compound; symmetry; system; functional; average volume per atom [A^3/atom]; experiment
rhombohedral Li4NCl; R-3m, No. 166; biaxially strained by +1% in the (0001) plane; PET-OMat-S (machine-learned potential); 12.9; -
monoclinic Ba2La2TeS3; Cm, No. 8; -; PET-OMAD-S (machine-learned potential); 29.6; -
MnO; Cmc21; -3% biaxial strain in the (001) plane; DFT-HSE06; 12.8; unstrained MnO (Fm-3m): volume = 10.98 Å³/atom (diffraction)
trigonal SrMg7O8; P3m1, No. 156; -; BEEF-vdW; 13.4; -
Sc2TeSe; P-6m2; -; PET-OMat-S (machine-learned potential); 23.2; -
monoclinic YSc2In3S6; C2/m, No. 12; -; DFT-HSE06; 23.8; -
rhombohedral ordered Si0.5Ge0.5; R-3m, No. 166; -; DFT-r2SCAN; 21.4; -
orthorhombic HfWAu8; Cmmm, No. 65; -; DFT-PBEsol; 17.1; -